r2SCAN predicts that Ti4AlSi3 (Pm) ((010) biaxial strain, ε = -0.8%) has a volume per atom of 15 Å³/atom.

revPBE gives O3-NaCoO2 (R-3m) (at 15 GPa) a volume per atom of 9 Å³/atom.

PBE gives Pb6S5Se (P-3m1) a volume per atom of 28 Å³/atom.

PBEsol predicts that Ca3Zn4As4 (Immm) (pressure: 10 GPa) has a volume per atom of 18 Å³/atom.

PET-OMAD-S (machine-learned potential) predicts that SiO2 (Cmcm) has a volume per atom of 19 Å³/atom. In experiments on SiO2 (P3221), the volume is 12.55 Å³/atom (diffraction).

LDA predicts that D022 tantalum trialuminide has a volume per atom of 15 Å³/atom. Experiment gives TaAl3 (I4/mmm) a volume of 15.75 Å³/atom (293 K, diffraction).

SevenNet-l3i5 (machine-learned potential) predicts that CuBC (P-6m2) has a volume per atom of 8 Å³/atom.

PBE+D3(BJ) predicts that Li4CaN2 (I4_1/amd) ((001) biaxial strain, ε = +2.4%) has a volume per atom of 13 Å³/atom.

PET-MAD-S 1.6 (machine-learned potential) gives ordered Sn0.5Ge0.25Si0.25 (P-4m2) a volume per atom of 28 Å³/atom.

PBEsol predicts that Nb2CAs MAX phase (P63/mmc) (-0.75% biaxial strain in the (0001) plane) has a volume per atom of 14 Å³/atom.

r2SCAN gives CuAgIn5Sn (P4mm) (pressure: 0.5 GPa) a volume per atom of 23 Å³/atom.

PBEsol gives EuIn2Si2 (P4mm) (-2.4% [001] uniaxial strain) a volume per atom of 27 Å³/atom.

MACE-MPA-0 (machine-learned potential) gives strontium tin oxide (SrSnO3) (P4/mbm) ((001) biaxial strain, ε = +1.6%) a volume per atom of 14 Å³/atom. In experiments on unstrained SrSnO3 (Pnma), the volume is 13.07 Å³/atom (diffraction).

PET-OMat-S (machine-learned potential) gives face-centered cubic elemental cadmium a volume per atom of 23 Å³/atom. Measurements on Cd (P63/mmc) find a volume of 21.59 Å³/atom (diffraction).

SevenNet-l3i5 (machine-learned potential) gives HfCd2 (P6_3/mmc) a volume per atom of 22 Å³/atom.

AM05 predicts that LiMg7 (P-6m2) ((0001) biaxial strain, ε = +0.5%) has a volume per atom of 22 Å³/atom.